{"formula": "RuIrO4", "sg": "I41md", "xc": "DFT-r2SCAN", "atomic volume [Å³/atom]": 10.5}
{"formula": "AlP0.923N0.077", "sg": "F-43m", "case": "random alloy", "xc": "DFT-r2SCAN", "atomic volume [Å³/atom]": 19.5}
{"formula": "orthorhombic Sc₃SiS₂", "sg": "Immm, #71", "xc": "DFT-r2SCAN", "atomic volume [Å³/atom]": 18.7}
{"formula": "monoclinic CoBa₂Si₂O₇", "xc": "r²SCAN+U", "atomic volume [Å³/atom]": 15.0, "expt.": "volume = 14.91 Å³/atom (diffraction)"}
{"formula": "SrZrₓSn₁₋ₓO₃ (x = 0.5)", "sg": "I4/mcm, #140", "case": "random-alloy phase", "xc": "DFT-r2SCAN", "remark": "The cell didn't keep the structure that is given, since the atoms of one kind of site moved 0.34 Å together, so its values are those of a distorted form", "atomic volume [Å³/atom]": 13.6}
{"formula": "SrMoₓGe₁₋ₓO₃ (x = 0.5)", "sg": "P4/mmm, #123", "case": "random-alloy phase", "xc": "r²SCAN+U", "atomic volume [Å³/atom]": 12.0}
{"formula": "Ge0.629Pb0.371Te", "sg": "R3m", "case": "random alloy", "xc": "r²SCAN+rVV10", "atomic volume [Å³/atom]": 30.3}
{"formula": "CuMn3(PO4)4", "sg": "Pm", "xc": "DFT-r2SCAN", "atomic volume [Å³/atom]": 11.0}
{"formula": "B20 cobalt monosilicide", "xc": "DFT-r2SCAN", "atomic volume [Å³/atom]": 10.5}
{"formula": "monoclinic MoSnO₂", "sg": "C2/m, #12", "xc": "r²SCAN+rVV10", "atomic volume [Å³/atom]": 14.4}
{"formula": "Nb2Al0.5In0.5C", "sg": "P63/mmc", "case": "random alloy", "xc": "DFT-r2SCAN", "atomic volume [Å³/atom]": 15.2}
{"formula": "rhombohedral PtNiBa₂", "sg": "R3m, #160", "xc": "r²SCAN+rVV10", "atomic volume [Å³/atom]": 34.4}
{"formula": "AgAl(Te₁₋ₓSₓ)₂ (x = 0.625)", "sg": "I4̄2d, #122", "case": "random-alloy phase", "xc": "r²SCAN+rVV10", "atomic volume [Å³/atom]": 24.1}
{"formula": "LaBiSn₂O₇", "sg": "Fd3̄m, #227", "case": "random-alloy phase", "xc": "DFT-r2SCAN", "remark": "The cell didn't keep the structure that is given, since the atoms of one kind of site moved 0.26 Å together, so its values are those of a distorted form", "atomic volume [Å³/atom]": 14.0}
{"formula": "NiₓMg₁₋ₓMoO₄ (x = 0.375)", "sg": "P2/c, #13", "case": "random-alloy phase", "xc": "r²SCAN+U", "atomic volume [Å³/atom]": 10.8}
{"formula": "triclinic copper(II) perrhenate", "sg": "P1̄, #2", "xc": "r²SCAN+rVV10", "atomic volume [Å³/atom]": 15.1}
{"formula": "Ir₁₋ₓAlₓ (x = 0.508)", "sg": "Fm3̄m, #225", "case": "random-alloy phase", "xc": "DFT-r2SCAN", "atomic volume [Å³/atom]": 14.4}
{"formula": "monoclinic In₂Ag₂Se₃S", "sg": "C2, #5", "xc": "r²SCAN+rVV10", "atomic volume [Å³/atom]": 26.4}
{"formula": "SnₓSi₁₋ₓO₂ (x = 0.738)", "sg": "P4₂/mnm, #136", "case": "random-alloy phase", "xc": "DFT-r2SCAN", "atomic volume [Å³/atom]": 10.9}
{"formula": "Mn3Sb4(N2H4)2(OH)2S8", "sg": "P-1", "xc": "r²SCAN+rVV10", "atomic volume [Å³/atom]": 14.8}
{"formula": "rhombohedral PdAg₃Br₈", "sg": "R3̄m, #166", "xc": "r²SCAN+rVV10", "atomic volume [Å³/atom]": 26.9}
{"formula": "Nb₃Te₀.₅Rh₀.₅", "sg": "Pm3̄n, #223", "case": "random-alloy phase", "xc": "DFT-r2SCAN", "atomic volume [Å³/atom]": 17.7}
{"formula": "orthorhombic Pt₃MnO₆", "sg": "Cmmm, #65", "xc": "DFT-r2SCAN", "atomic volume [Å³/atom]": 11.4}
{"formula": "Zr₅Ag₀.₂₁₄Al₀.₇₈₆Sb₃", "sg": "P6₃/mcm, #193", "case": "random-alloy phase", "xc": "DFT-r2SCAN", "atomic volume [Å³/atom]": 21.3}